{"formula": "B6N5Sb", "sg": "No. 38", "xc": "r2SCAN+D3(BJ)", "density of states within about 0.4 eV of the Fermi level [states/eV per atom]": 0.126}
{"formula": "BiVS4", "sg": "P-6m2", "case": "spins ferromagnetic", "xc": "PBE+D3(BJ)", "density of states within about 0.4 eV of the Fermi level [states/eV per atom]": 0.686, "spin polarisation near the Fermi level [%]": -9.50, "largest spin moment on one atom [μB]": 0.796}
{"formula": "marcasite-type OsP2", "sg": "No. 58", "case": "uniaxial strain ε = +1.6% along [010]", "xc": "r2SCAN meta-GGA", "lowest optical phonon at the zone centre (negative if imaginary) [cm⁻¹]": 155.7}
{"formula": "In", "sg": "No. 194", "xc": "DFT (PBE)", "volume [Å³/atom]": 27.5, "experimental value": "In (I4/mmm): volume = 25.49 Å³/atom (diffraction)"}